Formula	Symmetry	System	Functional	Remark	Result	experiment
Li5Cl3Br2	R-3m	(11-20) surface, 3.6 Å film	HSE06	-	calculated Eg 5.9 eV	-
Mg4Se3Te	Cm	(010) surface plane, 10.7 Å film	PBEsol	-	mean nearest-neighbour (NN) spacing 2.556 Å; vertical distance between the film's topmost and bottommost nuclei 9.370 Å; closest atom–atom distance 2.489 Å	-
tetragonal rutile SnO2	-	(110) surface plane, 6.8 Å film	r2SCAN	-	electron affinity (EA) 6.4 eV	SnO2 (rutile, P42/mnm): electron affinity = 4.5 eV (approximate, from conduction band minimum versus vacuum)
chalcopyrite CuGaSe2	I-42d	(110) surface plane, 6.0 Å film	PBE	-	surface energy σ 0.3 J m⁻²	-
chalcopyrite CuAlTe2	-	(110) surface plane, 6.4 Å film	WC	doubtful: the gap is so narrow that the bands may be crossed or inverted	calculated Eg 0.1 eV	bulk CuAlTe2 (I-42d): band gap = 2.06 eV
beta-SiC	-	-	PBE	-	formation energy per atom -0.2 eV per atom	formation enthalpy = -65.3 kJ/mol (cubic, beta, 298.15 K)
Li4Ga4Si3Ge	P-43m	-	PBEsol	-	polycrystalline longitudinal elastic wave velocity vl 5.680 km/s; shear sound speed (polycrystalline) 3.439 km/s; ΘD (elastic) 440.2 K	-
aluminum antimonide (AlSb)	I-4m2	-	PBE	-	formation energy per atom 0.1 eV per atom	AlSb (F-43m): formation enthalpy = -12.034 kcal/mol (298 K)